Calculated properties

cubic SnV<sub>6</sub>Sb (Pm-3) / r2SCAN / Drude plasma frequency 3.0 eV / root-mean-square Fermi velocity 0.24 ×10⁶ m/s / DOS at E<sub>F</sub> summed over both spin channels 0.92 per eV per atom / λ 1.02 / transport e-ph coupling strength (λ<sub>tr</sub>) 0.93 / phonon energy ħω where cumulative λ<sub>tr</sub>(ω) reaches λ<sub>tr</sub>/2 26 meV
L10 PtNi (P4/mmm) / PBEsol / plasma frequency of the majority-spin carriers 4.9 eV / N(E<sub>F</sub>) for majority spin 0.30 per eV per atom / λ<sub>ep</sub> for majority-spin carriers 0.13 / electron–phonon transport coupling constant λ<sub>tr</sub> for majority-spin carriers 0.13 / spin-resolved plasma frequency (minority channel) 5.2 eV / minority-spin DOS at E<sub>F</sub> 1.33 per eV per atom
ScCuGa2 (Cmcm) / r2SCAN / Drude plasma frequency 4.2 eV / root-mean-square Fermi velocity 0.53 ×10⁶ m/s / DOS at E<sub>F</sub> summed over both spin channels 0.37 per eV per atom / λ 0.33 / transport e-ph coupling strength (λ<sub>tr</sub>) 0.35 / phonon energy ħω where cumulative λ<sub>tr</sub>(ω) reaches λ<sub>tr</sub>/2 16 meV
rhombohedral CoFe<sub>4</sub>Ge<sub>2</sub> (R-3m) / PBEsol / plasma frequency of the majority-spin carriers 3.6 eV / N(E<sub>F</sub>) for majority spin 0.32 per eV per atom / λ<sub>ep</sub> for majority-spin carriers 0.35 / electron–phonon transport coupling constant λ<sub>tr</sub> for majority-spin carriers 0.33 / spin-resolved plasma frequency (minority channel) 1.9 eV / minority-spin DOS at E<sub>F</sub> 0.21 per eV per atom
trigonal Pd<sub>2</sub>MgLaP<sub>2</sub> (P-3m1) / r2SCAN / Drude plasma frequency 3.8 eV / root-mean-square Fermi velocity 0.52 ×10⁶ m/s / DOS at E<sub>F</sub> summed over both spin channels 0.39 per eV per atom / λ 0.69 / transport e-ph coupling strength (λ<sub>tr</sub>) 0.67 / phonon energy ħω where cumulative λ<sub>tr</sub>(ω) reaches λ<sub>tr</sub>/2 7.8 meV
cubic SnSc<sub>3</sub>B (Pm-3m) / PBEsol + spin-orbit coupling / Drude plasma frequency 1.6 eV / root-mean-square Fermi velocity 0.26 ×10⁶ m/s / DOS at E<sub>F</sub> summed over both spin channels 0.30 per eV per atom / λ 0.16 / transport e-ph coupling strength (λ<sub>tr</sub>) 0.17 / phonon energy ħω where cumulative λ<sub>tr</sub>(ω) reaches λ<sub>tr</sub>/2 21 meV
tetragonal WSi (P4/nmm) / PBEsol + spin-orbit coupling / Drude plasma frequency 3.1 eV / root-mean-square Fermi velocity 0.54 ×10⁶ m/s / DOS at E<sub>F</sub> summed over both spin channels 0.17 per eV per atom / λ 0.15 / transport e-ph coupling strength (λ<sub>tr</sub>) 0.15 / phonon energy ħω where cumulative λ<sub>tr</sub>(ω) reaches λ<sub>tr</sub>/2 21 meV
orthorhombic Sn<sub>2</sub>RhCa (Cmcm) / PBEsol + spin-orbit coupling / Drude plasma frequency 4.0 eV / root-mean-square Fermi velocity 0.60 ×10⁶ m/s / DOS at E<sub>F</sub> summed over both spin channels 0.38 per eV per atom / λ 0.28 / transport e-ph coupling strength (λ<sub>tr</sub>) 0.28 / phonon energy ħω where cumulative λ<sub>tr</sub>(ω) reaches λ<sub>tr</sub>/2 13 meV
rock-salt ScSe (Fm-3m) / r2SCAN / Drude plasma frequency 6.0 eV / root-mean-square Fermi velocity 0.69 ×10⁶ m/s / DOS at E<sub>F</sub> summed over both spin channels 0.60 per eV per atom / λ 1.46 / transport e-ph coupling strength (λ<sub>tr</sub>) 2.45 / phonon energy ħω where cumulative λ<sub>tr</sub>(ω) reaches λ<sub>tr</sub>/2 8.4 meV
C15 Laves phase Pt<sub>2</sub>Ba / PBEsol + spin-orbit coupling / Drude plasma frequency 3.5 eV / root-mean-square Fermi velocity 0.44 ×10⁶ m/s / DOS at E<sub>F</sub> summed over both spin channels 0.51 per eV per atom / λ 0.34 / transport e-ph coupling strength (λ<sub>tr</sub>) 0.32 / phonon energy ħω where cumulative λ<sub>tr</sub>(ω) reaches λ<sub>tr</sub>/2 11 meV
CaBe2Ge2-type Ir<sub>2</sub>LaSi<sub>2</sub> / PBEsol + spin-orbit coupling / Drude plasma frequency 3.7 eV / root-mean-square Fermi velocity 0.43 ×10⁶ m/s / logarithmic average phonon frequency ω<sub>log</sub> 14 meV / λ-weighted rms phonon frequency √⟨ω²⟩ 21 meV / product λ⟨ω²⟩ of electron-phonon coupling strength and mean-square phonon energy 220 meV² / phonon energy ħω where cumulative λ(ω) reaches λ/2 13 meV
VIr3 (Pm-3m) / PBEsol + spin-orbit coupling / Drude plasma frequency 5.2 eV / root-mean-square Fermi velocity 0.53 ×10⁶ m/s / logarithmic average phonon frequency ω<sub>log</sub> 19 meV / λ-weighted rms phonon frequency √⟨ω²⟩ 21 meV / product λ⟨ω²⟩ of electron-phonon coupling strength and mean-square phonon energy 120 meV² / phonon energy ħω where cumulative λ(ω) reaches λ/2 20 meV
tetragonal ordered YAs<sub>0.8</sub>P<sub>0.2</sub> (I4/m) / r2SCAN / Drude plasma frequency 1.7 eV / root-mean-square Fermi velocity 0.61 ×10⁶ m/s / DOS at E<sub>F</sub> summed over both spin channels 0.07 per eV per atom / λ 0.10 / transport e-ph coupling strength (λ<sub>tr</sub>) 0.10 / phonon energy ħω where cumulative λ<sub>tr</sub>(ω) reaches λ<sub>tr</sub>/2 23 meV
hexagonal NiZr<sub>2</sub>As<sub>2</sub> (P6<sub>3</sub>/mmc) / r2SCAN / Drude plasma frequency 2.3 eV / root-mean-square Fermi velocity 0.48 ×10⁶ m/s / logarithmic average phonon frequency ω<sub>log</sub> 15 meV / λ-weighted rms phonon frequency √⟨ω²⟩ 18 meV / product λ⟨ω²⟩ of electron-phonon coupling strength and mean-square phonon energy 57 meV² / phonon energy ħω where cumulative λ(ω) reaches λ/2 16 meV
tetragonal WNbTa<sub>4</sub> (P4/mmm) / PBEsol + spin-orbit coupling / Drude plasma frequency 7.1 eV / root-mean-square Fermi velocity 0.55 ×10⁶ m/s / DOS at E<sub>F</sub> summed over both spin channels 1.08 per eV per atom / λ 0.68 / transport e-ph coupling strength (λ<sub>tr</sub>) 0.64 / phonon energy ħω where cumulative λ<sub>tr</sub>(ω) reaches λ<sub>tr</sub>/2 15 meV
YAlSi (Cmcm) / r2SCAN / Drude plasma frequency 4.3 eV / root-mean-square Fermi velocity 0.71 ×10⁶ m/s / DOS at E<sub>F</sub> summed over both spin channels 0.28 per eV per atom / λ 0.27 / transport e-ph coupling strength (λ<sub>tr</sub>) 0.27 / phonon energy ħω where cumulative λ<sub>tr</sub>(ω) reaches λ<sub>tr</sub>/2 26 meV
orthorhombic Pd<sub>2</sub>Ca<sub>2</sub>Ge (Fdd2) / r2SCAN / Drude plasma frequency 1.8 eV / root-mean-square Fermi velocity 0.34 ×10⁶ m/s / logarithmic average phonon frequency ω<sub>log</sub> 11 meV / λ-weighted rms phonon frequency √⟨ω²⟩ 14 meV / product λ⟨ω²⟩ of electron-phonon coupling strength and mean-square phonon energy 42 meV² / phonon energy ħω where cumulative λ(ω) reaches λ/2 11 meV
Pt2Ge (I4/mmm) / PBEsol + spin-orbit coupling / Drude plasma frequency 6.6 eV / root-mean-square Fermi velocity 1.00 ×10⁶ m/s / DOS at E<sub>F</sub> summed over both spin channels 0.27 per eV per atom / λ 0.29 / transport e-ph coupling strength (λ<sub>tr</sub>) 0.29 / phonon energy ħω where cumulative λ<sub>tr</sub>(ω) reaches λ<sub>tr</sub>/2 8.0 meV
cubic In<sub>7</sub>Pd<sub>3</sub> (Im-3m) / r2SCAN / Drude plasma frequency 4.9 eV / root-mean-square Fermi velocity 0.99 ×10⁶ m/s / DOS at E<sub>F</sub> summed over both spin channels 0.20 per eV per atom / λ 0.26 / transport e-ph coupling strength (λ<sub>tr</sub>) 0.26 / phonon energy ħω where cumulative λ<sub>tr</sub>(ω) reaches λ<sub>tr</sub>/2 9.3 meV
Mn3Ga2Al2 (C2/m) / PBEsol / spin-resolved plasma frequency ω<sub>p</sub> (each spin) 1.8 eV / per-spin electronic density of states D(E<sub>F</sub>) 0.22 per eV per atom / electron-phonon coupling strength for carriers of either spin 0.31 / electron–phonon transport coupling constant λ<sub>tr</sub> for carriers of either spin 0.33
trigonal Nb<sub>2</sub>CTeS (P3m1) / r2SCAN / ħω_p,a 2.3 eV / c-axis plasma frequency 0.56 eV
cubic Pd<sub>7</sub>Co (Fm-3m) / PBEsol / plasma frequency of the majority-spin carriers 4.6 eV / N(E<sub>F</sub>) for majority spin 0.32 per eV per atom / λ<sub>ep</sub> for majority-spin carriers 0.13 / electron–phonon transport coupling constant λ<sub>tr</sub> for majority-spin carriers 0.12 / spin-resolved plasma frequency (minority channel) 3.4 eV / minority-spin DOS at E<sub>F</sub> 1.44 per eV per atom
orthorhombic AgPtPd<sub>2</sub> (Cmmm) / r2SCAN / Drude plasma frequency 6.4 eV / root-mean-square Fermi velocity 0.49 ×10⁶ m/s / DOS at E<sub>F</sub> summed over both spin channels 1.02 per eV per atom / λ 0.28 / transport e-ph coupling strength (λ<sub>tr</sub>) 0.32 / phonon energy ħω where cumulative λ<sub>tr</sub>(ω) reaches λ<sub>tr</sub>/2 13 meV
tetragonal NbB<sub>2</sub> (niobium diboride) (I4<sub>1</sub>/amd) / r2SCAN / Drude plasma frequency 8.2 eV / root-mean-square Fermi velocity 0.85 ×10⁶ m/s / DOS at E<sub>F</sub> summed over both spin channels 0.33 per eV per atom / λ 0.69 / transport e-ph coupling strength (λ<sub>tr</sub>) 0.69 / phonon energy ħω where cumulative λ<sub>tr</sub>(ω) reaches λ<sub>tr</sub>/2 26 meV; vs observed: NbB2 (P6/mmm): electron–phonon coupling constant 0.36 (polycrystal, by McMillan's formula, McMillan formula from calorimetric Tc and Debye temperature)